With HSE06, we obtain for MgCaO2 (space group R-3m) (-2.4% biaxial strain in the (0001) plane) a theoretical Eg (direct) of 6.304 eV. Calculations on Al5P2As2Sb (space group I-4m2) with PBEsol (remark: without LO-TO splitting) yield a highest-frequency Γ mode without LO–TO splitting of 423 cm⁻¹. With LDA, we obtain for Zr2TiPt (space group No. 123) (in the Zr2TiNi lattice) a lowest zone-center optical phonon frequency (negative if imaginary) of 121.8 cm⁻¹. Calculations on Li2Be2PBi (space group No. 99) with r²SCAN yield a heat of formation of -0.31 eV atom⁻¹. With r²SCAN, we obtain for ordered MgSe0.25Te0.75 (space group No. 121) (-0.8% biaxial strain parallel to (001)) an average volume per atom of 31.6 Å³/atom. With PBEsol, we obtain for HfZr3Ge2N2 (space group No. 156) a bulk elastic modulus of 171 GPa. Calculations on Eu3MgSe2Te2 (space group No. 160) with PBEsol yield a net magnetic moment μ of 2.62 Bohr magnetons per atom. With vdW-DF-C09, we obtain for TiMoN (space group P31m) (remark: doubtful: it includes the strain energy of another functional's geometry) a heat of formation of -1.27 eV atom⁻¹. With PBEsol+SOC, we obtain for Ni4Au (space group R-3m) a theoretical band-gap energy of 0.00 eV. With PET-OMat-S (machine-learned potential), we obtain for Na2AgInSe2 (space group No. 187) (remark: without LO-TO splitting) a highest-frequency Γ mode without LO–TO splitting of 173 cm⁻¹. With LDA, we obtain for CsAcS2 (space group P63/mmc) an electron effective mass of 0.54 m0. Calculations on CaYC4 (space group No. 65) (+1% uniaxial deformation along [001]) with r²SCAN yield a lowest zone-center optical phonon frequency (negative if imaginary) of 100.5 cm⁻¹. With PBE0, we obtain for KHS (potassium hydrogen sulfide) (space group No. 107) an average volume per atom of 26.0 Å³/atom. Calculations on Ca3FeNb2O9 (space group No. 164) with MACE-MPA-0 (machine-learned potential) (remark: without LO-TO splitting) yield a highest-frequency Γ mode without LO–TO splitting of 763 cm⁻¹. With LAK, we obtain for LaRh2B2N (space group No. 139) a heat of formation of -1.01 eV atom⁻¹. With PET-MAD-S 1.6 (machine-learned potential), we obtain for Pb3CaTe4 (space group No. 65) a heat of formation of -0.86 eV atom⁻¹. Calculations on La2TeH4 (space group No. 166) with ωB97X yield a theoretical Eg (direct) of 7.166 eV. Calculations on MnFeZn4 (space group P4/mmm) (+1.6% uniaxial strain along [100]) with LDA yield a net magnetic moment μ of 0.84 Bohr magnetons per atom. Calculations on GeS2 (germanium disulfide) (space group No. 43) with r²SCAN yield an orientationally averaged electronic relative permittivity εr,∞ of 4.264 and a static refractive index n(0) averaged over directions of 2.065. Experiment gives it a refractive index of 2.25 (orthorhombic, single crystal, least principal value, yellow light). Calculations on BaSr3SSe3 (space group No. 47) with PBEsol yield a static εr of 12.7. Calculations on Hf4Ge4Se3S (space group I4mm) with PET-OMat-S (machine-learned potential) yield a transverse elastic wave velocity in the polycrystal of 2.732 km/s and an elastic Debye temperature θD of 340.0 K. With r²SCAN, we obtain for Ca2PtAuP2 (space group No. 187) (+4.5% biaxial strain parallel to (001)) an average volume per atom of 21.6 Å³/atom. With PBEsol+DMFT, we obtain for HfV2 (space group No. 139) a largest local d moment surviving at long times in the paramagnet of 0.333 μB, a max. instantaneous d moment of 1.931 μB and a mass enhancement factor of 1.311. With PBEsol, we obtain for ZrTiTa4Mo6 (space group No. 12) (pressurized to 7.5 GPa) (remark: without LO-TO splitting) a highest-frequency Γ mode without LO–TO splitting of 272 cm⁻¹. Calculations on CaSiTeO6 (space group No. 188) (+4.5% uniaxial deformation along [0001]) with SevenNet-0 (machine-learned potential) yield an average volume per atom of 12.7 Å³/atom. With PBEsol, we obtain for NbTi3Ge2 (space group No. 107) a heat of formation of -0.62 eV atom⁻¹. With HSE06, we obtain for Ti2MoPd (space group No. 225) a density of states N(E) averaged over approximately EF ± 0.2 eV of 0.273 states/eV per atom and a Fermi-surface average of vF of 5.046 10⁵ m/s. With HSE12, we obtain for hexagonal Fe3Sn (ε = +1% along [1-100], all other strain components zero) a net magnetic moment μ of 2.24 Bohr magnetons per atom. Experiment gives Fe3Sn (P63/mmc) a net moment of 1.7 μB/atom (at 2 K, by SQUID magnetometry, on a single crystal). With r²SCAN, we obtain for WRuIr2 (space group I-4m2) (on the lattice of WRuNi2) a mean nearest-neighbour distance of 2.606 Å and an avg. NN distance at the Ir site (12 neighbors) of 2.609 Å. Calculations on In3GaSe3S (space group No. 8) (+0.5% uniaxial deformation along [001]) with LDA yield a theoretical band-gap energy of 0.37 eV. With PET-OMat-S (machine-learned potential), we obtain for ScRuRhGa (space group No. 216) a G_Hill of 68.55 GPa, a Hill-averaged Young's modulus of 180.1 GPa, an elastic stiffness c11 of 249.7 GPa, an elastic stiffness c12 of 117.1 GPa, an elastic stiffness c44 of 70.09 GPa and a ν (Hill average) of 0.314. With PBEsol, we obtain for ordered Mg0.75Zn0.25O (space group No. 166) (ε = -1.5% along [0001], all other strain components zero) an E_strain of 2.568 meV/atom and a uniaxial stress (+ tensile, − compressive) of -5.113 GPa.